Crystal, Symmetry, Theory, Result, observed
rhombohedral U₄ON₃, R3̄m, r2SCAN, volumetric mass density 14.23 g/cm³; cohesive energy per atom 6.67 eV/atom; D(E_F) 0.79 per eV per atom, -
hexagonal NiPa₂P₂, P6₃/mmc, r2SCAN, volumetric mass density 10.29 g/cm³; signed distance to the hull of all other phases (positive above) 9 meV/atom; cohesive energy per atom 6.11 eV/atom; D(E_F) 0.48 per eV per atom, -
alpha-TiNI, -, r2SCAN+D3, formation energy -1.36 eV/atom, -
monoclinic ZrICl, C2/m, an optimally tuned hybrid (PBE-based), tuned amount of Fock exchange in the short range 7.0 %; second central moment of the Wannier function used in the tuning procedure 7.25 Å², -
rhombohedral Mn₂YNaO₆, R32, r2SCAN, formation energy -2.48 eV/atom, -
monoclinic Pb₂P₂Se₆, P2₁/c, r2SCAN, formation energy -0.42 eV/atom, -
Co2GeO4, Imma, r2SCAN+U, formation energy -1.31 eV/atom, -
RbAuTe, Pmma, r2SCAN, ε_∞ (r2SCAN) 5.77, -
Ca4PrPd2Cd3, P4/mmm, r2SCAN, formation energy -0.48 eV/atom, -
elpasolite ScKCs₂Cl₆, -, r2SCAN0, net magnetization 0.00 Bohr magnetons per atom, -
orthorhombic AlNaF₄, Cmcm, r2SCAN0, volume 11.6 A^3/atom, volume 11.84 Å³/atom (diffraction)
orthorhombic CaB₆C₂, Cmmm, r2SCAN, formation energy -0.22 eV/atom, -